orthorhombic AlB₄GaMn₄ (space group Cmmm), +1% (010) biaxial strain; DFT (PBEsol); density of states within about 0.2 eV of the Fermi level 0.592 states/eV per atom; spin polarisation near the Fermi level 36.69 %; largest spin moment on one atom 0.390 μB; energy relative to the unstrained cell 2.004 meV/atom; mean in-plane stress, positive in tension 3.993 GPa
HfSiO4 (space group P-421m), at 5 GPa; r2SCAN meta-GGA; volume 9.8 Å³/atom; vs measured: HfSiO4 (I41/amd) at ambient pressure: volume = 10.73 Å³/atom (diffraction)
SnSiO4 (space group P2); r2SCAN meta-GGA; mean electron effective mass 0.49 m_e
trigonal AlCuF₆Mn (space group P3̄1c); PBE+U; largest spin moment on one atom 4.700 μB
Ge5SiN8 (space group I-4); optB88-vdW (remark: doubtful); hole mass (harmonic mean over directions) 1.465 m_e
monoclinic PdPtSi₂ (space group P2₁/m), -2% (010) biaxial strain; DFT (PBEsol); lattice constant a 5.432 Å; lattice constant b 3.642 Å; lattice constant c 5.859 Å; density 10.25 g/cm³; mean distance to the nearest neighbour 2.409 Å; shortest distance from Pd to its first shell of neighbours 2.405 Å
CaZnRh4O8 (space group F-43m); MACE-MPA-0 (machine-learned potential) (remark: without LO-TO splitting); highest zone-center phonon frequency 572 cm-1
In12P6As3BiSb2 (space group P1); DFT (PBE) (remark: doubtful: it includes the strain energy of another functional's geometry); formation energy -0.16 eV/atom
Cd2HgZnS4 (space group P3m1), P3m1 order with 40% unlike pairs; DFT (PBEsol); lattice constant a 4.040 Å; lattice constant c 13.31 Å; density 5.463 g/cm³; mean distance to the nearest neighbour 2.450 Å
hexagonal Cs₂F₉Mn₂Rb (space group P6₃/mmc); r2SCAN meta-GGA; net magnetic moment 0.57 μB/atom
rhombohedral As₂LiSn₂ (space group R3̄m); PET-MAD-S 1.6 (machine-learned potential); elastic constant C44 10.58 GPa; Poisson's ratio (Hill average) 0.291; longitudinal speed of sound in a polycrystal 3.385 km/s; transverse speed of sound in a polycrystal 1.838 km/s; elastic Debye temperature 213.1 K
rhombohedral BrClK₂ (space group R3̄m), uniaxially strained by +3% along [112̄0]; HSE06@PBE; calculated band gap 5.57 eV
trigonal C₄GeSi₃ (space group P3m1); DFT (PBEsol); static dielectric constant 10.7
rhombohedral Pb₂SSe (space group R3̄m); DFT-LDA; volume 25.8 Å³/atom
Na2La2Si3O10 (space group I4/mmm), -0.8% biaxial strain in the (001) plane; PET-OMAD-S (machine-learned potential); volume 10.7 Å³/atom
monoclinic AuIn₂Sn₂ (space group C2/c), uniaxially strained by +2.4% along [001]; DFT (PBE); lattice constant a 6.679 Å; lattice constant b 11.75 Å; lattice constant c 6.691 Å; density 8.414 g/cm³; mean distance to the nearest neighbour 2.902 Å; shortest distance from Sn to its first shell of neighbours 2.877 Å
tetragonal ClNaSiSr₂ (space group P4mm); r2SCAN+D3(BJ) (remark: doubtful: it includes the strain energy of another functional's geometry); formation energy -0.86 eV/atom
Heusler GeMnNi₂ (space group Fm3̄m), uniaxially strained by -3% along [001]; optB88-vdW; density of states within about 0.2 eV of the Fermi level 0.690 states/eV per atom; mean Fermi velocity 3.854 10⁵ m/s; spin polarisation near the Fermi level -25.64 %; largest spin moment on one atom 3.247 μB
trigonal Co₃Cu₂ (space group P3̄m1), uniaxially strained by +1.2% along [0001]; DFT (PBEsol); volume 10.8 Å³/atom
ZrTiO4 (space group I-4m2), +1.5% uniaxial strain along [001]; CHGNet 0.3.0 (machine-learned potential) (remark: without LO-TO splitting); highest zone-center phonon frequency 597 cm-1; vs measured: unstrained ZrTiO4 (alloy, Pbcn): highest zone-centre phonon = 799 cm⁻¹ (Raman spectroscopy)
triclinic HgK (space group P1̄), -1.5% (001) biaxial strain; MACE-MPA-0 (machine-learned potential); energy relative to the unstrained cell 0.887 meV/atom; mean in-plane stress, positive in tension -0.242 GPa
hexagonal CCaFKO₃ (space group P6̄m2), +1% (0001) biaxial strain; r2SCAN meta-GGA (remark: doubtful); hole mass (harmonic mean over directions) 1.600 m_e
orthorhombic Ba₂O₉SrTi₃ (space group Amm2), uniaxially strained by -2.25% along [100]; PBE0; calculated smallest direct gap 4.816 eV
orthorhombic CoNi₂Si₆ (space group Cmcm); PET-OMat-S (machine-learned potential); volume 13.0 Å³/atom